First-principles data

## delafossite CuScO2 (R-3m)
r2SCAN+rVV10 results
mean atomic volume: 12.6 Å³/atom
experiment: volume 12.75 Å³/atom (diffraction)